DFT results

| formula | symmetry | functional | remark | result | measured |
|---|---|---|---|---|---|
| θ-Fe4Al13 | C2/m | LDA | - | spin moment at the Fe site 0.00 μB | - |
| schreibersite (Fe3P) | - | r²SCAN | - | spin moment at the Fe site 2.67 μB | ordered moment 1.25 μB (for Fe, neutron diffraction) |
| orthoferrite SmFeO3 | Pnma, orthorhombic | r²SCAN | 4f moments left out | spin moment at the Fe site 3.80 μB | ordered moment 3.692 μB (single crystal, for Fe, single-crystal neutron diffraction at 300 K) |
| spinel ZnFe2O4 | - | r2SCAN+D4 | - | spin moment at the Fe site 3.91 μB; spin moment at the O site 0.10 μB | ordered moment 4 μB (spinel, for Fe, extrapolated to 0 K) |
| orthorhombic FeSi2 | - | vdW-DF2 | - | spin moment at the Fe site 0.00 μB | - |
| almandine garnet Fe3Al2Si3O12 | - | RPBE | - | spin moment at the Fe site 3.49 μB | - |
| Fe2Ge3 | P-4c2, tetragonal | r²SCAN | - | spin moment at the Fe site 1.87 μB | - |
| spinel FeCr2O4 | - | r²SCAN | - | spin moment at the Fe site 3.25 μB | - |
| Ca3Fe2Si3O12 | Ia-3d, cubic | revTPSS | - | spin moment at the Fe site 3.90 μB | - |
| FeSiO3 | Pbca, orthorhombic | r²SCAN | - | spin moment at the Fe site 3.47 μB | - |
| Y3Fe5O12 | Ia-3d, cubic | LDA | - | spin moment at the Fe site 3.20 μB | ordered moment 3.75 μB (garnet, for Fe, octahedral (a) site, polarized neutron diffraction) |
| rutile FeF2 | - | optB88-vdW | - | spin moment at the Fe site 3.30 μB | ordered moment 4.05 μB (rutile, powder, for Fe, neutron diffraction) |
| beta-FeSO4 | - | GGA-PBE | - | spin moment at the Fe site 3.31 μB | FeSO4 (orthorhombic, Cmcm): ordered moment 4.1 μB (for Fe, 4.2 K) |
| ferrite (Fe) | - | RPBE | - | spin moment at the Fe site 2.29 μB | ordered moment 2.2 μB (bcc, for Fe, 0 K, neutron diffraction) |
| B20 FeGe | P213 | optB88-vdW | - | spin moment at the Fe site 1.14 μB | ordered moment 1 μB (for Fe) |
| B1 FeO | - | RPBE | - | spin moment at the Fe site 3.38 μB | ordered moment 4.03 μB (for Fe, for the composition Fe₀.₉₉O, at 8 K, by neutron diffraction, on a powder) |
| BaFe2Se3 | Pnma, orthorhombic | HSE06 | - | spin moment at the Fe site 3.42 μB | ordered moment 2.8 μB (orthorhombic Pnma, powder, for Fe, neutron scattering) |
| marcasite FeTe2 | Pnnm, orthorhombic | B3LYP | - | spin moment at the Fe site 0.00 μB | - |
| Fe2As | P4/nmm, tetragonal | GGA-PBE | - | spin moment at the Fe site 2.23 μB | ordered moment 1.28 μB (Cu2Sb type, for Fe, site M(I)) |
| NdFeO3 | Pnma | PBE+U | 4f moments left out | spin moment at the Fe site 3.83 μB | ordered moment 4.6 μB (orthorhombic perovskite, for Fe, neutron diffraction) |
| TbFeO3 | Pnma | r2SCAN+D4 | 4f moments left out | spin moment at the Fe site 3.79 μB | ordered moment 4.8 μB (for Fe, 97 K) |
| XA-type Fe2CoSi | - | MS2 | - | spin moment at the Fe site 2.62 μB; spin moment at the Co site 1.17 μB | - |
| Fe2CoGa | F-43m, cubic | optB86b-vdW | - | spin moment at the Fe site 2.56 μB; spin moment at the Co site 1.07 μB | - |
| L12 FePd3 | Pm-3m | AM05 | - | spin moment at the Fe site 3.29 μB; spin moment at the Pd site 0.36 μB | ordered moment 2.7 μB (Cu3Au type, for Fe), ordered moment 0.5 μB (Cu3Au type, for Pd) |
| DyFeO3 orthoferrite | - | r2SCAN+D4 | 4f moments left out | spin moment at the Fe site 3.79 μB | - |
| Tb3Fe5O12 | Ia-3d | BLYP | 4f moments left out | spin moment at the Fe site 3.55 μB | - |
| ilmenite FeTiO3 | R-3 | GGA-PBE | - | spin moment at the Fe site 3.38 μB | ordered moment 4 μB (ilmenite, for Fe) |
| La4FeSb2S10 | Pbcm | BLYP | - | spin moment at the Fe site 3.07 μB | - |
| lead hexaferrite (PbFe12O19) | - | GGA-PBEsol | - | spin moment at the Fe site 3.07 μB; spin moment at the O site 0.10 μB | - |
| Fe2MnSi | Fm-3m | GGA-PBEsol | - | spin moment at the Fe site 0.51 μB; spin moment at the Mn site 2.38 μB | ordered moment 2.3 μB (L2_1 full Heusler, for Mn, neutron diffraction) |
| FeTe2O5Br | P2_1/c, monoclinic | revPBE | it relaxed far from the starting structure | spin moment at the Fe site 3.67 μB | ordered moment 4.02 μB (single crystal, for Fe, amplitude of incommensurate modulated moment, combined 1.8 K and 5 K data, neutron diffraction) |
| LuFeO3 orthoferrite | - | RPBE | - | spin moment at the Fe site 3.60 μB | LuFeO3 (P63cm): ordered moment 2.84 μB (for Fe, 6 K, neutron diffraction) |